r2SCAN+rVV10 predicts that Ge2Te in P3m1 has a volume per atom of 25.6 Å^3/atom. r2SCAN+rVV10 predicts that TiLaSbS6 in P21/m has a volume per atom of 22.8 Å^3/atom. r²SCAN gives Al2FeTa in P1 a volume per atom of 14.4 Å^3/atom. r²SCAN gives Ta7B2 in Pmmm a volume per atom of 15.1 Å^3/atom. r2SCAN+rVV10 gives HgBe3O4 in P-62c a volume per atom of 9.8 Å^3/atom. r²SCAN gives Ag3Sc2Sb3 in R3c a volume per atom of 23.9 Å^3/atom. r2SCAN+U gives Li3MnO4 in Pmn21 a volume per atom of 10.3 Å^3/atom. r2SCAN+rVV10 predicts that ZnRh2SiS6 in P-31c has a volume per atom of 17.2 Å^3/atom. r²SCAN predicts that Ca2C in C2/m (NSP calculation) has a volume per atom of 26.2 Å^3/atom. r2SCAN+rVV10 predicts that Cd2TeSe in R3m has a volume per atom of 31.4 Å^3/atom. r2SCAN+rVV10 gives In2Hf2Se12P2 in P-1 a volume per atom of 25.8 Å^3/atom. r2SCAN+rVV10 predicts that CuNbCO5 in Pbca has a volume per atom of 10.8 Å^3/atom. r²SCAN gives MoVNaKO6 in P4/nmm a volume per atom of 11.4 Å^3/atom. r2SCAN+U predicts that VRu2O6 in P21 has a volume per atom of 10.3 Å^3/atom. r²SCAN gives HgPt in P6/mmm a volume per atom of 20.8 Å^3/atom. When HgPt (P4/mmm) is measured, the volume is 16.88 Å³/atom (diffraction). r²SCAN gives Mn2PtO6 in P42/mnm a volume per atom of 9.7 Å^3/atom. r2SCAN+U gives MoTiNiO6 in P-1 a volume per atom of 12.7 Å^3/atom. r²SCAN gives Pt4Zr3Sb4 in Cm a volume per atom of 23.2 Å^3/atom. r2SCAN+rVV10 predicts that Mo3S7 in C2 has a volume per atom of 19.5 Å^3/atom. r²SCAN predicts that Sr4O3 in I-43m has a volume per atom of 21.2 Å^3/atom. r²SCAN gives TlBiSnO6 in P312 a volume per atom of 13.5 Å^3/atom. r²SCAN gives FeCoNiCuSr2N4 in P2 a volume per atom of 13.8 Å^3/atom. r²SCAN predicts that PdSi6 in R-3m has a volume per atom of 19.3 Å^3/atom. r²SCAN gives HfAg2GeO5 in P41 a volume per atom of 14.3 Å^3/atom.